Crystal	Space group	Functional	Computed smallest direct gap [eV]	experiment
K2NiF4-type Sr2SnO4	I4/mmm	GGA-PBEsol	3.181	Sr2SnO4 (Cmce): optical gap = 4.6 eV (roughly, at an unstated temperature, by optical absorption)